According to PET-OMat-S (machine-learned potential), silicon (#12) (-0.8% equibiaxial strain in (001)) has a volume of 21 Å³/atom. When unstrained Si (Fd-3m) is measured, the volume is 20.02 Å³/atom (298 K, diffraction).

At the DFT-PBEsol level, zinc-blende GaP (F-43m) shows a volume of 20 Å³/atom. As measured, it has a volume of 20.24 Å³/atom (diffraction).

At the DFT-PBEsol level, W2Si3C5 (#119) (-1% equibiaxial strain in (001)) shows a volume of 11 Å³/atom.

At the DFT-r2SCAN level, NbW2CN2 (#156) (P = 2 GPa) shows a volume of 12 Å³/atom.